First-principles data

A 2D form of Pt₃SeS₅ (+1.5% in-plane biaxial strain) was studied in PBE (remark: doubtful), where its E_vac − E_VBM equals 6.32 eV.
Within PBE, palladium (Pd) is found to have a N(E) within ~0.2 eV of EF of 2.248 states/eV per atom and an average band velocity magnitude at EF of 2.794 10⁵ m/s.
Li₂TaSbO₆ (R3, no. 146) was studied in PBEsol, where its calculated direct band gap equals 3.042 eV.
Within PBEsol, TaTiRu3Co3 (P4mm) (-3% biaxial strain in the (001) plane, other dimensions held) is found to have a N(E) within ~0.2 eV of EF of 1.049 states/eV per atom, a strain energy of 47.17 meV per atom and an average in-plane stress (σxx + σyy)/2 (tensile > 0) of -21.01 GPa.
Within PBE, HfZrTi2N4 (Pmmm) (+0.8% biaxial strain in the (010) plane) is found to have a N(E) within ~0.2 eV of EF of 0.426 states/eV per atom, a strain energy of 2.363 meV per atom and an average in-plane stress (σxx + σyy)/2 (tensile > 0) of 4.456 GPa.
Within r2SCAN, BaSnO₂S (P4/mmm, no. 123) (5 GPa) is found to have an atomic volume of 17.1 A^3/atom.
Within SevenNet-l3i5 (machine-learned potential), BiRuFe₂O₆ (R3, no. 146) is found to have a Voigt–Reuss–Hill shear modulus of 39.61 GPa, an isotropic Young's modulus in the Voigt–Reuss–Hill (VRH) scheme of 108.4 GPa, a C11 of 208.1 GPa, a C12 of 125.9 GPa, a C13 of 105.5 GPa and a C33 of 163.7 GPa.
FeCoNi₂ (Pmm2, no. 25) (biaxially strained by -3% in the (001) plane) was studied in PET-OMat-S (machine-learned potential), where its atomic volume equals 10.6 A^3/atom.
AlH3 (Pnnm) was studied in PBE, where its calculated direct band gap equals 3.364 eV. In experiments on AlH3 (R-3c), the optical gap is 3.72 eV (powder, UV-vis diffuse reflectance absorption edge).
ordered In₀.₇₅Al₀.₂₅N (R3̄m, no. 166) was studied in PBEsol, where its Voigt–Reuss–Hill shear modulus equals 110.7 GPa, its isotropic Young's modulus in the Voigt–Reuss–Hill (VRH) scheme equals 279.2 GPa, its C11 equals 348.5 GPa, its C12 equals 134.7 GPa and its C13 equals 97.03 GPa.
Within PBEsol, Ru₃Pt (Imm2, no. 44) is found to have a N(E) within ~0.2 eV of EF of 1.068 states/eV per atom and an average band velocity magnitude at EF of 3.931 10⁵ m/s.
Within PBE, RuAl2 (I4/mmm) (-0.5% uniaxial strain along [100]) is found to have a unit cell dimension c of 8.488 Å, a ρ of 6.119 g cm⁻³, an average nearest-neighbor distance of 2.605 Å, a shortest Ru nearest-neighbour distance of 2.605 Å, a longest Ru bond length in the first coordination shell of 3.159 Å and a mean transverse strain ε_trans of 0.139 %. In experiments on unstrained RuAl2 (Fddd), the density is 6.206 g/cm³ (X-ray).
A 2D form of ScSbSeTe₂ (uniaxial strain of -0.5% parallel to the shortest primitive vector) was studied in PBE, where its strain energy equals 0.160 meV per atom and its uniaxial stress (tension positive) equals -0.308 N/m.
Within WC, Ti6AgAu (I4/mmm) is found to have a N(E) within ~0.4 eV of EF of 1.581 states/eV per atom, a spin polarisation near the Fermi level of -0.96 % and a largest local spin magnetic moment μ_spin of 0.098 Bohr magnetons.
Zn₃Bi₂S₂Cl₈ (C2/m, no. 12) was studied in LDA, where its calculated direct band gap equals 2.283 eV.
Within PET-MAD-S 1.6 (machine-learned potential), SnSi2O6 (C2) (-3% uniaxial strain along [100]) (remark: without LO-TO splitting) is found to have an ω_max(Γ) of 1070 cm⁻¹.